First-principles data

Q: What does vdW-DF-cx give for Mg4ZnO5 (space group R-3m) (+3% biaxial strain in the (10-10) plane)?
A: The theoretical E_g^dir is 2.884 eV.

Task: estimate the HSE06@PBE result for tetragonal Pb₂CaCl₆ (space group I4/mmm, tetragonal).
Answer: theoretical E_g^dir 3.842 eV

Q: What does DFT-PBE give for GeSi5N8 (space group Pm) (-1.5% biaxial strain in the (100) plane)?
A: The theoretical E_g^dir is 4.503 eV.

Task: estimate the SCAN result for trigonal Al₃AsSb₂ (space group P3m1, trigonal).
Answer: theoretical E_g^dir 0.454 eV

Q: What does vdW-DF-cx give for orthorhombic zinc tin nitride (space group Pna2₁, orthorhombic)?
A: The theoretical E_g^dir is 0.195 eV.

Q: What does DFT-PBEsol give for ScGaIn2O6 (space group R3) (+1.8% shear strain between [11-20] and [0001])?
A: The theoretical E_g^dir is 2.514 eV.

Task: estimate the DFT (LDA) result for tetragonal ordered Sn₀.₁₂₅Si₀.₈₇₅ (space group P4̄m2, tetragonal).
Answer: theoretical E_g^dir 0.244 eV

Q: What does DFT-PBEsol give for KAgCl2 (space group Cm)?
A: The theoretical E_g^dir is 1.973 eV.

In experiments on Nb2O5 (orthorhombic T-phase, Pbam), the band gap is 3.42 eV (powder, UV-vis spectroscopy).
Q: What does DFT-PBE give for monoclinic niobium pentoxide (Nb₂O₅) (space group C2/m, monoclinic)?
A: The theoretical E_g^dir is 2.770 eV.

Q: What does DFT-PBE give for rhombohedral ordered Ge₁.₅Si₁.₅N₄ (space group R3, rhombohedral)?
A: The theoretical E_g^dir is 2.911 eV.

Task: estimate the HSE06@PBE result for orthorhombic MgGe₃O₄ (space group Amm2, orthorhombic).
Answer: theoretical E_g^dir 2.774 eV

Experiment gives unstrained H2 (P63/mmc) a band gap of 14.5 eV (vacuum-ultraviolet absorption).
Q: What does GW (G0W0 from LDA) give for tetragonal hydrogen (H) (space group I4/mmm, tetragonal) (under uniaxial strain of -2.4% in the [001] direction)?
A: The theoretical E_g^dir is 15.20 eV.

Task: estimate the DFT-HSE06 result for H-lanthanum borate (space group P2₁/m, monoclinic).
Answer: theoretical E_g^dir 6.524 eV

Task: estimate the PBE+D3 result for a freestanding sheet of arsenic trisulfide (As₂S₃).
Answer: theoretical E_g^dir 2.025 eV

Q: What does r2SCAN+rVV10 give for CuPt-ordered Ga₀.₅Al₀.₅As?
A: The theoretical E_g^dir is 1.354 eV.

Q: What does DFT-PBE give for GeSiO4 (space group Cmmm) (+1% uniaxial strain along [001])?
A: The theoretical E_g^dir is 2.859 eV.

Task: estimate the DFT-PBEsol result for alpha-cesium lead iodide (external pressure of 1 GPa).
Answer: theoretical E_g^dir 1.020 eV

Task: estimate the DFT-PBEsol result for MgCdZnSe3 (space group P3m1).
Answer: theoretical E_g^dir 0.970 eV

Q: What does GW (G0W0 from PBE) give for hexagonal ordered Ge₀.₅Sn₀.₅C (space group P6̄m2, hexagonal)?
A: The theoretical E_g^dir is 1.844 eV.

Task: estimate the HSE06@PBE result for tetragonal Sr₂SnZrO₆ (space group P4/mmm, tetragonal).
Answer: theoretical E_g^dir 4.769 eV

Task: estimate the GW (G0W0 from PBE) result for orthorhombic ordered Sn₀.₅Si₀.₅O₂ (space group Cmmm, orthorhombic) ([001]–[010] shear strain: +4.5%).
Answer: theoretical E_g^dir 4.286 eV

Q: What does DFT-PBE give for ScInAl2N4 (space group Pm) (+1% biaxial strain in the (100) plane)?
A: The theoretical E_g^dir is 2.260 eV.

As measured, LiCl (Fm-3m) has a band gap of 9.5 eV (rock-salt, approximate).
Task: estimate the GW (G0W0 from PBEsol) result for rock-salt lithium chloride.
Answer: theoretical E_g^dir 9.003 eV

Q: What does DFT-PBEsol give for a freestanding sheet of boron antimonide (BSb) (under an in-plane biaxial strain of +2.4%)?
A: The theoretical E_g^dir is 0.387 eV.

In the lab, unstrained Si3N4 (c (cubic), Fd-3m) shows a band gap of 4.8 eV.
Q: What does DFT-PBEsol give for beta-Si3N4 (space group P63/m) (-2.25% biaxial strain in the (10-10) plane)?
A: The theoretical E_g^dir is 4.676 eV.

Task: estimate the DFT (LDA) result for monoclinic Ga₄Al₄NP₇ (space group Cm, monoclinic) ([001]–[010] shear strain: +2.4%).
Answer: theoretical E_g^dir 0.182 eV

Q: What does GLLB-SC give for Al4AsSb3 (space group Cm) (-0.75% biaxial strain in the (010) plane)?
A: The theoretical E_g^dir is 1.716 eV.

Task: estimate the DFT-PBEsol result for rhombohedral CdPtH₆ (space group R3̄, rhombohedral) (external pressure of 1.5 GPa).
Answer: theoretical E_g^dir 2.223 eV

Q: What does revPBE give for tetragonal BaCaZr₂O₆ (space group P4/mmm, tetragonal)?
A: The theoretical E_g^dir is 3.565 eV.

Task: estimate the HSE06@PBE result for rhombohedral HfSnO₄ (space group R3̄m, rhombohedral) (external pressure of 5 GPa).
Answer: theoretical E_g^dir 4.600 eV

Task: estimate the AM05 result for monoclinic Sc₃Ga₂AlN₆ (space group Cm, monoclinic) (under biaxial strain of +1.6% in the (100) plane).
Answer: theoretical E_g^dir 2.266 eV

Task: estimate the DFT-PBEsol result for monoclinic Cd₅ZnS₅Se (space group P2, monoclinic).
Answer: theoretical E_g^dir 0.996 eV